We ran r2SCAN meta-GGA on the (1 0 0) surface plane of Ag₃CaGa₂ [Cmmm, #65] and found that its specific surface energy is 0.89 J/m2. We ran PBEsol, with HSE06's band energies on GaMg₂N₄Sb [Pc, #7] (carriers: electrons) and found that its electron mobility along the highest-mobility axis (full matrix elements) is 870 cm²/(V s), its weighted electron mobility μ(m*_DOS/me)^(3/2) is 90 cm²/(V s), its τm (electrons) is 110 fs, its thermopower magnitude at an electron density of 10¹⁸ cm⁻³ from the same model is 270 uV/K, its relative contribution of acoustic phonons to the resistivity for conduction electrons, to the nearest 5 per cent is 30 % and its electron density-of-states effective mass (HSE06) is 0.23 m_e. We ran r2SCAN+rVV10 on C₂GaV₅ [Immm, #71] and found that its compression modulus is 235 GPa. We ran AMSET without the carriers' screening of phonons (r2SCAN's bands fitted to HSE06's, with spin-orbit coupling) on ordered Ge₀.₅Si₀.₅S₂ [I4̄, #82] and found that its polar optical phonon (POP) fraction of intrinsic hole scattering at 900 K is 91 %, its thermoelectric power factor (PF) anisotropy ratio, best/worst axis, with hole doping optimized for the best axis (AMSET, T = 900 K) is 1.3, its peak thermoelectric power factor (PF) for holes along the most favorable axis calculated with AMSET at 900 K is 8.0 μW/(cm K²), its AMSET electrical conductivity at 900 K for a hole concentration of 10¹⁹ cm⁻³ is 2 S/cm and its AMSET carrier mobility at a p-type doping level of 10¹⁹ cm⁻³ and T = 900 K is 1 cm²/(V s). When Cu3TaTe4 [P-43m] (temperature: 300, mass of: Ta, mass: 28.0) is calculated with Boltzmann equation in r2SCAN, with Ta's mass set to 28, the Tr(κph)/3 at T = 300 K from the phonon Boltzmann equation at the r2SCAN level, with one atomic species assigned a different mass is 4.88 W/(m K), the maximum directional κL at 300 K from the r2SCAN phonon Boltzmann transport equation with one element's mass modified is 4.88 W/(m K), the lowest directional κL at 300 K (r2SCAN, phonon BTE, mass of one element altered) is 4.88 W/(m K), the lattice thermal conductivity anisotropy κ_max/κ_min at 300 K with one element's mass changed (BTE, r2SCAN) is 1.00, the orientationally averaged lattice thermal conductivity κl at 300 K with monoisotopic elements and mass substitution on one species (Peierls–Boltzmann equation, r2SCAN) is 4.96 W/(m K) and the average frequency-normalised phonon broadening at 300 K from Boltzmann transport in r2SCAN with a modified mass for one element is 1.06 %. We ran r2SCAN meta-GGA on GdRh2 [Fd-3m] and found that its net magnetic moment μ is 2.34 μ_B/atom. When it is measured, the net moment is 2.33 μB/atom (roughly, by magnetic measurements). When anti-Ruddlesden-Popper OSb₂Sr₄ [I4/mmm, #139] is calculated with r2SCAN+rVV10, the net magnetic moment μ is 0.00 μ_B/atom. When orthorhombic Sr2Si [Pnma] is calculated with HSEsol, the ΔHf is -0.42 eV per atom. In the lab, it shows a formation enthalpy of -119.1 kJ/mol (powder, 298 K, Knudsen effusion mass spectrometry and weight loss). We ran strained cells' levels (r2SCAN, without spin-orbit coupling) on distrontium cerium oxide (Sr₂CeO₄) [Pbam, #55] and found that its electron deformation potential is 0.4 eV. We ran r2SCAN meta-GGA on the (1 2 2) surface plane of In₂MgSc₅ [Amm2, #38] and found that its specific surface energy is 1.15 J/m2. We ran r2SCAN with the coupling to phonons on Nb2CuSi2 [Immm] and found that its Sommerfeld coefficient γ (r2SCAN, SOC-corrected where applicable) is 6.67 mJ/(mol K²). When Cr₄FeMgO₈ [F4̄3m, #216] is calculated with r2SCAN meta-GGA, the ΔHf is -2.39 eV per atom.